{"formula": "ilmenite-type manganese metastannate", "case": "-2.25% biaxial strain in (0001), no Poisson relaxation", "xc": "LDA", "magnetic moment [μB per atom]": 0.0}
{"formula": "BiSbTe3", "sg": "P2/m", "xc": "PBE+D3(BJ)", "lattice constant a [Å]": 7.488, "lattice constant b [Å]": 4.307, "lattice constant c [Å]": 10.47, "density [g/cm³]": 7.209, "mean distance to the nearest neighbour [Å]": 3.041, "β of the conventional cell [°]": 103.3}
{"formula": "Cu3Au-type Au3Pd", "case": "under uniaxial strain of -3% in the [001] direction", "xc": "PBEsol", "remark": "doubtful", "density of states within about 0.2 eV of the Fermi level [states/eV per atom]": 0.322}
{"formula": "LaPd2Sb2 (lanthanum palladium antimonide)", "sg": "P4/nmm", "measured": "band gap = 0 eV (a metal, no gap)", "xc": "PW91", "calculated band gap [eV]": 0.0}
{"formula": "indium metal", "sg": "R-3m", "measured": "In (I4/mmm): volume = 26.02 Å³/atom (diffraction)", "xc": "PBE", "volume [Å³ per atom]": 28}
{"formula": "Au-In-Sn compound Au4InSn", "sg": "C2", "case": "ε_biax = +1.6% in the (001) plane", "xc": "PET-MAD-S 1.6 (machine-learned potential)", "remark": "doubtful", "energy relative to the unstrained cell [meV/atom]": 5.075, "mean in-plane stress, positive in tension [GPa]": 2.213}
{"formula": "Li3AuO (lithium gold oxide)", "sg": "Pm-3m", "xc": "SCAN", "shear modulus (Hill average) [GPa]": 37.26, "Young's modulus (Hill average) [GPa]": 92.19, "elastic constant C11 [GPa]": 97.28, "elastic constant C12 [GPa]": 39.05, "elastic constant C44 [GPa]": 43.95}
{"formula": "PdSeS", "sg": "P2_1/c", "case": "under uniaxial strain of +2% in the [001] direction", "xc": "rev-vdW-DF2", "uniaxial stress, positive in tension [GPa]": 0.931}